DFT results

Compound, Space group, Case, Functional, Remark, Magnetization M [μ_B/atom], experimental value
Li2MnNbO4, Imma, "+1.5% biaxial strain in the (010) plane, other dimensions held", PBE, -, 0.59, -
Fe4BiP, P4mm, -, PBE, -, 0.00, -
VRhGe, P2_1/m, -, PBE, -, 0.00, -
Mn2Ir4HgGe, R-3m, biaxially strained by -1.5% in the (0001) plane, LDA, -, 1.01, -
Na4NiV2O6, C2/m, -, r2SCAN, -, 0.00, -
Sr4V2BiO9, Cm, -, r2SCAN, -, 0.16, -
Ti3Ag, Pm-3m, biaxially strained by +2% in the (001) plane, r2SCAN, doubtful, 0.29, -
Cu3GeO4, Cm, lattice parameters set to Sn3GeO4 values, rVV10, -, 0.03, -
CoPtNi2, Pmm2, -, PBEsol, -, 0.88, -
MnFeP2Te6, -, two-dimensional structure, HSE06, -, 0.49, -
Ni, Fm-3m, under 12 GPa, LDA, -, 0.60, Ni (Fm-3m) at ambient pressure: saturation moment per atom 0.606 μB (at absolute zero)
RuFeCoSi, F-43m, -, PBEsol, -, 1.14, "saturation moment per atom 1.2 μB (5 K, isothermal magnetisation)"
Li2CoMnO4, I-4m2, -, PW91, -, 0.56, -
FeAlO3, R32, under 6 GPa, LDA, -, 0.00, "FeAlO3 (orthorhombic, Pna21) at ambient pressure: saturation moment per atom 0.08 μB (powder, approximate, spontaneous magnetization per Fe)"
Ca2FeNiO6, P4/mmm, -, PBEsol, -, 0.36, -
AuMn, Pm-3m, lattice parameters set to VMn values, PBE, -, 1.65, -
LaMnCo, Imma, -, LDA (VWN), -, 1.01, -
K2Pd3CrO6, R-3m, -, r2SCAN, -, 0.17, -
HfCr3N4, Pm-3m, -, PBEsol, not the ground state, 1.01, -
Eu2MgO3, Immm, -, PBEsol, -, 2.33, -
CoAg, P-6m2, -, optB86b-vdW, -, 0.85, -
L12 Fe3Pt, -, biaxially strained by -2.4% in the (001) plane, r2SCAN, -, 2.28, "unstrained Fe3Pt (Cu3Au type, Pm-3m): saturation moment per atom 2.24 μB (0 K, ordered state)"
Li4TaCo3O8, R-3m, -, r2SCAN, -, 0.62, -
spinel GeFe2O4, -, biaxially strained by +1.2% in the (110) plane, PBEsol, -, 1.14, -